Formula  Space group  measured  Functional  Remark  Result
berndtite (SnS₂)  #164  bulk modulus = 29 GPa (berndtite, single crystal, linear P-V fit to 5 GPa, static compression)  r2SCAN+rVV10, Reuss's bound, as under hydrostatic pressure  -  B_0 25 GPa
D024 Ni₃Ti  -  formation enthalpy = -0.363 eV/atom (hexagonal, 298 K)  HSE06+D3  -  formation energy from the elements -0.48 eV/atom
Ta₃N₅  #63  -  r2SCAN+D4  the highest of several in any direction  ω_LO(q → 0) 961 cm^-1
inverse spinel Fe₂NiO₄  #74  Fe2NiO4 (inverse spinel, Fd-3m): highest zone-centre phonon = 704 cm⁻¹ (single crystal, 300 K, polarized Raman spectroscopy)  vdW-DF-cx  without LO-TO splitting  top zone-centre optical mode 615 cm^-1